Task: estimate the r2SCAN+rVV10 result for hexagonal MnSb.
Answer: volume 21 Å³ per atom
In experiments on it, the volume is 21.57 Å³/atom (diffraction).

Q: What does r2SCAN with spin-orbit coupling give for orthorhombic barium zinc arsenide (Ba2ZnAs2) (Ibam, No. 72) (temperature: 300, doping: 20)?
A: The conductivity mass with 10²⁰ electrons per cm³ at 300 K is 0.67 mₑ, the peak power factor with electrons at 300 K for 10 fs is 4.5 μW/(cm K²), the peak power factor with electrons at 300 K for 10 fs along the best axis is 13.9 μW/(cm K²), the conductivity mass with 10²⁰ holes per cm³ at 300 K is 0.73 mₑ, the peak power factor with holes at 300 K for 10 fs is 27.8 μW/(cm K²) and the peak power factor with holes at 300 K for 10 fs along the best axis is 62.3 μW/(cm K²).